Calculations on B2AlP2As (I-4m2, tetragonal) with r²SCAN yield a ρ of 3.400 g/cc, an average nearest-neighbor distance of 2.090 angstrom, a unit-cell edge length a of 3.451 angstrom, a lattice parameter c of 15.21 angstrom and a ⟨d_NN⟩ (B site, 4-fold coordination) of 2.067 angstrom.
Calculations on ZnAgGaSe2S (P1, triclinic) with HSE06 yield a ρ of 5.133 g/cc, an average nearest-neighbor distance of 2.378 angstrom, a unit-cell edge length a of 6.976 angstrom, a lattice constant b of 6.992 angstrom, a lattice parameter c of 7.079 angstrom and a ⟨d_NN⟩ (Zn site, 4-fold coordination) of 2.429 angstrom.
With r²SCAN, we obtain for LaIrSb (P63/mmc, hexagonal) a ρ of 9.982 g/cc, an average nearest-neighbor distance of 2.859 angstrom, a unit-cell edge length a of 4.511 angstrom, a lattice parameter c of 8.552 angstrom and a ⟨d_NN⟩ (Ir site, 3-fold coordination) of 2.604 angstrom.
Calculations on ordered Mg0.75Hg0.25O (P3m1, trigonal) with r²SCAN yield a ρ of 5.360 g/cc, an average nearest-neighbor distance of 1.994 angstrom, a unit-cell edge length a of 3.294 angstrom, a lattice parameter c of 11.12 angstrom and a ⟨d_NN⟩ (Hg site, 4-fold coordination) of 2.248 angstrom.
Calculations on Mg3ZnSe4 (P-43m) with r²SCAN yield a ρ of 3.727 g/cc, an average nearest-neighbor distance of 2.511 angstrom, a unit-cell edge length a of 5.871 angstrom, a mean separation ⟨d⟩ between zinc and its 4 closest neighbors of 2.480 angstrom and a mean separation ⟨d⟩ between magnesium and its 4 closest neighbors of 2.564 angstrom.
Calculations on KLi2BP2 (I4/mmm, tetragonal) with GGA-PBEsol yield a ρ of 1.742 g/cc, an average nearest-neighbor distance of 2.262 angstrom, a unit-cell edge length a of 4.483 angstrom, a lattice parameter c of 11.92 angstrom and a ⟨d_NN⟩ (Li site, 4-fold coordination) of 2.548 angstrom.
With r²SCAN, we obtain for PdAl3 (P21/m) a ρ of 5.067 g/cc, an average nearest-neighbor distance of 2.635 angstrom, a unit-cell edge length a of 5.332 angstrom, a lattice constant b of 2.940 angstrom, a lattice parameter c of 8.109 angstrom and a β angle of the conventional unit cell of 105.0 degrees. Measurements on PdAl3 (phase not stated) find a density of 4.583 g/cm³ (X-ray).
Calculations on delafossite CuScO2 (R-3m) with GGA-PBEsol yield a ρ of 4.569 g/cc, an average nearest-neighbor distance of 1.982 angstrom, a unit-cell edge length a of 3.176 angstrom, a lattice parameter c of 17.54 angstrom and a ⟨d_NN⟩ (Cu site, 6-fold coordination) of 2.076 angstrom. In experiments on it, a = 3.223, c = 17.071 Å (3-layer polytype, powder X-ray diffraction).
With r²SCAN+D3(BJ), we obtain for zirconium ditelluride (R-3m, rhombohedral) a ρ of 6.141 g/cc, an average nearest-neighbor distance of 2.901 angstrom, a unit-cell edge length a of 3.976 angstrom, a lattice parameter c of 61.57 angstrom and a ⟨d_NN⟩ (Te site, 3-fold coordination) of 2.902 angstrom. In experiments on ZrTe2 (P-3m1), the density is 6.38 g/cm³.
With r²SCAN+D3(BJ), we obtain for HfSn2S6 (P-31m, trigonal) a ρ of 4.850 g/cc, an average nearest-neighbor distance of 2.566 angstrom, a unit-cell edge length a of 6.343 angstrom, a lattice parameter c of 5.978 angstrom and a ⟨d_NN⟩ (Sn site, 6-fold coordination) of 2.565 angstrom.
With r²SCAN, we obtain for LaCu2Ag3 (P6/mmm, hexagonal) a ρ of 8.591 g/cc, an average nearest-neighbor distance of 2.769 angstrom, a unit-cell edge length a of 5.514 angstrom, a lattice parameter c of 4.328 angstrom and a ⟨d_NN⟩ (Cu site, 12-fold coordination) of 2.935 angstrom.
Calculations on CaCd2As2 (P-3m1, trigonal) with r²SCAN yield a ρ of 5.675 g/cc, an average nearest-neighbor distance of 2.782 angstrom, a unit-cell edge length a of 4.412 angstrom, a lattice parameter c of 7.199 angstrom and a ⟨d_NN⟩ (Cd site, 4-fold coordination) of 2.747 angstrom. Experimentally, it has a density of 5.74 g/cm³ (CaAl2Si2 type, X-ray density, X-ray diffraction) and a = 4.391, c = 7.184 Å (diffraction).